Simulation summary

According to r2SCAN, Ni substituting for Cu in Mg2IrCuO6 [R3] (1 in 4) (remark: doubtful: the cells may be in different spin or electronic states, so their differences needn't come from the stated change) has a lattice constant a of 5.086 angstrom, a lattice constant c of 13.62 angstrom, a mean dopant–neighbour distance over the 6 closest atoms of 2.030 angstrom and a volume change per atom of 0.248 %.
At the SG4 level, neutral V_{Zn} in ordered Mg₀.₇₅Zn₀.₂₅La [P4/mmm] (32-atom simulation cell) shows a near-Fermi-level density of states (DOS, window half-width ≈ 0.4 eV) of 1.077 states/eV per atom.
According to r²SCAN+SOC, a neutral Al-on-Pt antisite (site 2 of 3) in Y2Pt4Al3Ge [P-4m2] (30-atom cell, from the pure elements) has a defect formation energy of 1.43 eV.
At the HSE06 level, the (110) surface plane of Ni₄Cu [I4/m] (7.8 Å slab) (remark: doubtful: the cells may be in different spin or electronic states, so their differences needn't come from the stated change) shows a magnetic moment per atom of 0.71 Bohr magnetons per atom.
At the PBEsol+SOC level, LiCo2O4 [Fd-3m] shows a near-Fermi-level density of states (DOS, window half-width ≈ 0.4 eV) of 0.768 states/eV per atom, a maximum spin magnetic moment on a single atom of 0.416 Bohr magnetons and a largest single-atom μ_orb (magnitude) of 0.055 Bohr magnetons.
According to HSE06, the (010) surface plane of Pb₅SSe₂Te₂ [C2/m] (6.6 Å slab) (remark: doubtful: it includes the strain energy of another functional's geometry) has a surface formation energy of 0.48 J/m².
According to PBEsol, the (112̄0) surface plane of CuFeSb [R3m] (8.1 Å slab) has a vacuum work function of 4.47 eV.
At the MACE-MPA-0+D3(BJ) (machine-learned potential) level, Pb_{Sc} (site 2 of 3) in YSc₅N₆ [P4/mmm] (sublattice concentration 1/20) shows a substitutional energy of 6.43 eV.
According to HSE06, Ta₄Mo [I4/m] has a near-Fermi-level density of states (DOS, window half-width ≈ 0.2 eV) of 0.808 states/eV per atom.
At the r2SCAN level, Ta substituting for Nb in K3ZrNb2O9 [P-3m1] (1 in 6) shows a lattice constant a of 5.739 angstrom, a lattice constant c of 7.034 angstrom, a mean dopant–neighbour distance over the 6 closest atoms of 1.992 angstrom and a volume change per atom of -0.028 %.
According to PET-OMat-S+D3(BJ) (machine-learned potential), La3Au3As2PH3 [R3] has a volume of 17.8 Å³ per atom.
At the LDA+SOC level, Cu₅Hg₂Al [Fmmm] shows a volume of 13.3 Å³ per atom.
According to r2SCAN, Ag_{Au} (site 3 of 3) in Ca₂Au₄Zn₃Ga [C222] (sublattice concentration 1/12) has a substitutional energy of 1.01 eV.
At the HISS level, the (010) surface of AgTl2CrCl6 [C2/m] (13.8 Å film) shows an electron affinity χ of 4.60 eV.
At the PBEsol level, CsRb₂Ag₃P₂ [R3̄m] (remark: doubtful) shows a direction-averaged optical dielectric constant of 7.422 and a zero-frequency electronic refractive index (directional average) of 2.724.
According to vdW-DF3-opt2, Hf₄TiCN₄ [I4/m] has a near-Fermi-level density of states (DOS, window half-width ≈ 0.4 eV) of 0.317 states/eV per atom.
At the r²SCAN+rVV10 level, La₂GeI₂ [P3̄m1] shows a calculated lowest direct bandgap of 0.576 eV.
According to r2SCAN, Co_{Fe} in ScFeGe [P4/nmm] (sublattice concentration 1/8) has a near-Fermi-level density of states (DOS, window half-width ≈ 0.4 eV) of 0.576 states/eV per atom, a spin polarisation of the electronic states near the Fermi level of -43.64 %, a net μ_spin per cell of 20.95 Bohr magnetons and a maximum spin magnetic moment on a single atom of 2.944 Bohr magnetons.
At the HSE06 level, hcp Ru [P63/mmc] shows a near-Fermi-level density of states (DOS, window half-width ≈ 0.2 eV) of 0.646 states/eV per atom and an average band velocity magnitude at EF of 7.944 10⁵ m/s.
According to HSE06, a (110) film of TiPt (about 8 Å thick, with Ni for the outermost Pt) has a calculated bandgap energy of 0.00 eV.
According to optPBE-vdW, the (100) surface plane of ZrPt₂Si₂ [P4/nmm] (3.9 Å slab) (remark: doubtful: it includes the strain energy of another functional's geometry) has a surface formation energy of 1.60 J/m².
According to r2SCAN, neutral Zr_{Pt} (next to 4 Al and 8 Pt) in ZrPt₆Al [P4/mmm] (32-atom simulation cell) has an average outward displacement of the defect's nearest neighbors of 0.051 angstrom and a largest displacement of a host atom of 0.184 angstrom.
At the PET-OMat-S (machine-learned potential) level, a neutral Ru vacancy (14-fold site) in Ru5Si3 [P63/mcm] (32-atom cell, Ru-rich) shows a defect formation energy of 0.04 eV.
According to PBEsol, the (100) surface plane of ordered Ga₀.₄Al₀.₆N [C2/m] (9.8 Å slab) has a calculated bandgap energy of 1.80 eV. As measured, Ga0.4Al0.6N (alloy, P63mc) has a band gap of 5.0 eV (film, 10 K, band-edge photoluminescence peak).
At the PBEsol+D3(BJ) level, Mg₃Zn₂Sn [P4/mmm] (remark: doubtful: it includes the strain energy of another functional's geometry) shows a formation energy per atom of -0.10 eV/atom.
At the PBEsol level, the (100) surface plane of Ir₈Pt [I4/mmm] (4.1 Å slab) shows a calculated bandgap energy of 0.00 eV.
According to r2SCAN, neutral V_{Ga} (2-fold site) in BaCo₂Ga₉ [P6/mmm] (24-atom simulation cell) has an average outward displacement of the defect's nearest neighbors of 0.016 angstrom and a largest displacement of a host atom of 0.102 angstrom.
At the optB88-vdW level, Sb_{Bi} (site 1 of 2) in NaScBi₂O₆ [R3] (sublattice concentration 1/8) (remark: doubtful: it includes the strain energy of another functional's geometry) shows a substitutional energy of -2.12 eV.
At the r2SCAN level, ZnCo₃Te₄O₁₂ [P1̄] (remark: not the ground state) shows an aggregate compressional wave velocity VP of 5.051 km s⁻¹, a transverse elastic wave velocity in the polycrystal of 2.819 km s⁻¹ and an elastic Debye temperature θD of 407.4 K.
At the r2SCAN level, Ge_{In} in InAl₃B₂P₆ [P1] (sublattice concentration 1/4) shows a lattice constant a of 3.676 angstrom, a unit-cell parameter b of 6.137 angstrom, a lattice constant c of 9.702 angstrom, a mean dopant–neighbour distance over the 4 closest atoms of 2.341 angstrom and a volume change per atom of -1.067 %.
At the r2SCAN level, the (110) surface plane of Pd₅Ge [C2/m] (8.9 Å slab) shows a calculated bandgap energy of 0.00 eV.
At the PBEsol level, neutral Heᵢ in Sr₅InGa₅ [P6̄m2] (33-atom simulation cell) shows a near-Fermi-level density of states (DOS, window half-width ≈ 0.4 eV) of 0.525 states/eV per atom.